DFT results

formula; space group; system; method; remark; result; experimental value
GaAlNP; P3m1; under an applied pressure of 4.5 GPa; vdW-DF-cx; -; calculated band gap 0.00 eV; -
Na3VH6; R-3; using the Na3CrH6 cell parameters; DFT-HSE06; doubtful: the run may have ended in a false, metastable or unconverged electronic or spin state; calculated band gap 0.00 eV; -
PbGe4C; I-4m2; under an applied pressure of 3 GPa; HISS; without LO-TO splitting; highest zone-center phonon frequency 548 cm-1; -
ordered In0.6Al0.4As0.2Sb0.8; R3m; under an applied pressure of 3 GPa; DFT-r2SCAN; doubtful: the gap is so narrow that the bands may be crossed or inverted; calculated band gap 0.12 eV; -
FeSi-type PtAl; -; biaxially strained by +1.6% in the (111) plane, cell otherwise fixed; PBEsol+SOC; -; density of states within about 0.2 eV of the Fermi level 0.219 states/eV per atom; -
Li2SrTiO4; I-42m; -; LDA+U; -; lowest optical phonon at the zone centre (negative if imaginary) 196.5 cm⁻¹; -
TaNb5C3; R3; -; DFT-r2SCAN; -; volume 14.1 Å³/atom; -
ordered In0.6Al0.4As0.8Sb0.2; Imm2; -; PET-OMat-S (machine-learned potential); -; bulk modulus 52 GPa; -
CrAu5; Cmmm; -; DFT-r2SCAN; -; "density of states within about 0.4 eV of the Fermi level 0.312 states/eV per atom; largest spin moment on one atom 3.955 μB"; -
fluorite cadmium(II) fluoride; Fm-3m; -2.25% uniaxial deformation along [111]; PET-MAD-S 1.6 (machine-learned potential); -; volume 12.9 Å³/atom; unstrained CdF2 (Fm-3m): volume = 13.03 Å³/atom (diffraction)
TiNbZn2; P4/mmm; -; HSE12; -; "density of states within about 0.2 eV of the Fermi level 0.419 states/eV per atom; mean Fermi velocity 5.766 10⁵ m/s; shear modulus (Hill average) 73.70 GPa; Young's modulus (Hill average) 187.4 GPa; elastic constant C11 208.4 GPa; elastic constant C12 102.9 GPa"; -
Zn2SnTe2Se2; P2; under an applied pressure of 6 GPa; DFT-r2SCAN; -; volume 25.7 Å³/atom; -